Computed values

Ba2ZrTiO6 (Pmm2) (+1.5% strain along [001], no Poisson relaxation) was studied in r2SCAN (remark: doubtful), where its directional harmonic mean hole mass ⟨1/m_h*⟩⁻¹ equals 1.367 m0.
Within r2SCAN, an isolated sheet of In3Se2S (ε_biax = +1% in plane) (remark: doubtful) is found to have a conduction band minimum below the vacuum level of 4.48 eV.
HfWVC3 (P3m1) was studied in PBE, where its average DOS within approximately ±0.2 eV of the Fermi level equals 0.469 states/eV per atom, its polarization-averaged intraband plasma energy equals 4.243 eV, its basal-plane Drude plasma energy ħω_p equals 4.445 eV, its intraband plasma frequency ω_p (E ∥ c) equals 3.806 eV, its direction-averaged ρλ equals 11.87 10⁻¹⁶ Ω m² and its resistivity–mean free path product in the basal plane equals 10.65 10⁻¹⁶ Ω m².
PdS2 (Pa-3) (at the lattice parameters of PdSe2) was studied in LAK, where its average DOS within approximately ±0.4 eV of the Fermi level equals 0.629 states/eV per atom.
Within PBE, PtInAl (F-43m) ((001) biaxial strain, ε = +1.2%) is found to have an average DOS within approximately ±0.2 eV of the Fermi level of 0.394 states/eV per atom, an avg. Fermi velocity v_F of 10.63 10⁵ m/s, a strain-induced change in total energy of 2.263 meV per atom and a mean biaxial stress (tension positive) of 1.456 GPa.
Within MACE-MPA-0+D3(BJ) (machine-learned potential), InGaP2 (P3m1) ((0001) biaxial strain, ε = -1.5%) is found to have a lowest ω_opt(Γ) (< 0 if imaginary) of 44.13 cm⁻¹.
Within r2SCAN, AlGaMgO4 (R3m) (at 9 GPa) is found to have an electron band mass of 0.35 m0.
Gd2Co15Ga2 (R-3m) was studied in PBE+U, where its a-axis length equals 8.391 Å and its length of lattice vector c equals 12.23 Å.
Ag3CuNi2Sn2 (Amm2) was studied in PET-OMat-S (machine-learned potential), where its compression modulus equals 101 GPa.
Within PBEsol, Ni2GeSi (P21/m) (+2% biaxial strain in the (001) plane, other dimensions held) is found to have an average DOS within approximately ±0.2 eV of the Fermi level of 0.275 states/eV per atom and a mean biaxial stress (tension positive) of 7.290 GPa.
Zr2Fe (I4/mcm) ([001], [110] shear strain component = +1.12%) was studied in r2SCAN, where its average DOS within approximately ±0.2 eV of the Fermi level equals 0.870 states/eV per atom, its strain-induced change in total energy equals 0.196 meV per atom and its shearing stress (τ) equals 0.294 GPa.
2H-CuInO2 (P63/mmc) was studied in PBEsol, where its mean atomic volume equals 13.7 Å³/atom. In experiments on CuInO2 (R-3m), the volume is 13.60 Å³/atom (diffraction).
Within r2SCAN, Mn3S2Te (P3m1) (remark: not the ground state) is found to have a magnetic moment per atom of 2.49 μB per atom.
Within PET-OMAD-S (machine-learned potential), YCu4Al8 (I4/mmm) ((001) biaxial strain, ε = -1.5%) is found to have a strain-induced change in total energy of 4.054 meV per atom and a mean biaxial stress (tension positive) of -3.029 GPa.
SrMgSeTe (R3m) was studied in PBE, where its electron band mass equals 0.17 m0.
Mg2SnPF3 (P4/mmm) was studied in SevenNet-l3i5 (machine-learned potential), where its compression modulus equals 64 GPa.
InAs (P63/mmc) was studied in r2SCAN, where its mean atomic volume equals 23.3 Å³/atom. In the lab, InAs (F-43m) shows a volume of 27.79 Å³/atom (diffraction).
Within LDA, RbMnTe2 (I-4m2) ((001) biaxial strain, ε = +3%) (remark: doubtful) is found to have a strain-induced change in total energy of 2.332 meV per atom.
Ru2CoNiSi8 (P2/m) was studied in r2SCAN, where its average DOS within approximately ±0.4 eV of the Fermi level equals 0.350 states/eV per atom.
WMo3S6Se2 (Cm) was studied in GFN1-xTB (tight binding) (remark: doubtful: it relaxed to a cell whose proportions differ from the given one's by over 8%), where its mean atomic volume equals 18.1 Å³/atom.
RuNiAl4 (R-3m) (+3% equibiaxial strain in (10-10), other strain components zero) was studied in PBEsol, where its average DOS within approximately ±0.2 eV of the Fermi level equals 0.560 states/eV per atom, its strain-induced change in total energy equals 22.49 meV per atom and its mean biaxial stress (tension positive) equals 7.297 GPa.
Within TASK, SrCdAsBr (Pmm2) is found to have an electron band mass of 0.30 m0.
Within PBE, Mn2STe (R-3m) (remark: not the ground state; doubtful) is found to have a formation enthalpy of -0.24 eV atom⁻¹.
NiFe (Fmmm) (uniaxial strain ε = +2% along [100]) was studied in SevenNet-0 (machine-learned potential), where its mean atomic volume equals 11.3 Å³/atom. Experimentally, unstrained NiFe (P4/mmm) has a volume of 11.49 Å³/atom (diffraction).